Pb3C2Ge (space group P3m1)
functional: PBEsol
volume per atom: 22.3 Å3/atom

ZnPb (space group Pm-3m)
functional: MACE-MPA-0 (machine-learned potential)
volume per atom: 24.4 Å3/atom

Ag3Sn (space group R-3m)
functional: r2SCAN
volume per atom: 18.8 Å3/atom
experiment: Ag3Sn (Pmmn): volume = 18.49 Å³/atom (diffraction)

InAlP2 (space group Cm)
functional: PET-MAD-S 1.6 (machine-learned potential)
volume per atom: 22.9 Å3/atom

Sc2GaN3 (space group Immm)
functional: PBE
volume per atom: 11.0 Å3/atom

SrTiO3 (space group R3m)
functional: r2SCAN
volume per atom: 12.0 Å3/atom
experiment: SrTiO3 (Pm-3m): volume = 11.85 Å³/atom (diffraction)

LuBiV2O8 (space group I-4)
functional: MACE-MPA-0+D3(BJ) (machine-learned potential)
volume per atom: 12.2 Å3/atom

CdI2-type PdTe2
functional: PBEsol
volume per atom: 23.9 Å3/atom
experiment: volume = 23.90 Å³/atom (113 K, diffraction)

GaAl5N3P3 (space group P1)
functional: SevenNet-0 (machine-learned potential)
volume per atom: 15.2 Å3/atom

In4GaAs3Sb2 (space group Cm)
functional: rev-vdW-DF2
volume per atom: 31.0 Å3/atom

rhombohedral graphite (C) (space group R-3m)
functional: LDA
volume per atom: 8.6 Å3/atom
experiment: volume = 8.74 Å³/atom (diffraction)

ordered Hf0.25Ti0.75S2 (space group Cmmm)
functional: SevenNet-l3i5 (machine-learned potential)
volume per atom: 20.7 Å3/atom

tetragonal perovskite SrZrO3
functional: MACE-MPA-0+D3(BJ) (machine-learned potential)
volume per atom: 14.2 Å3/atom
experiment: SrZrO3 (Pnma): volume = 13.79 Å³/atom (diffraction)

SnSiGeC3 (space group Cm)
functional: SevenNet-0 (machine-learned potential)
volume per atom: 13.1 Å3/atom

Sn2PtS4Se2 (space group C2/m)
functional: SevenNet-l3i5+D3(BJ) (machine-learned potential)
volume per atom: 21.6 Å3/atom

Al2Cu (space group C2/m)
functional: EAM (force field)
volume per atom: 13.5 Å3/atom
experiment: Al2Cu (I4/mcm): volume = 14.96 Å³/atom (diffraction)

ScTaC2 (space group R-3m)
functional: PBEsol
volume per atom: 11.4 Å3/atom

Ga3Al2As4Sb (space group R3m)
functional: PET-MAD-S 1.6 (machine-learned potential)
volume per atom: 24.1 Å3/atom

K3NaS2O8 (space group P-3m1)
functional: MACE-MPA-0 (machine-learned potential)
volume per atom: 15.6 Å3/atom
experiment: volume = 14.59 Å³/atom (diffraction)

ordered Ba0.5Sr0.5O (space group P4/mmm)
functional: PBE
volume per atom: 19.9 Å3/atom

Y3InN4 (space group Pm-3m)
functional: rev-vdW-DF2
volume per atom: 14.4 Å3/atom

InGaAsSb (space group Pmn2_1)
functional: PBEsol
volume per atom: 28.2 Å3/atom

La3Y3Ta2O14 (space group Pm)
functional: PBEsol
volume per atom: 13.8 Å3/atom

fluorite PaO2
functional: r2SCAN
volume per atom: 13.4 Å3/atom
experiment: volume = 14.00 Å³/atom (diffraction)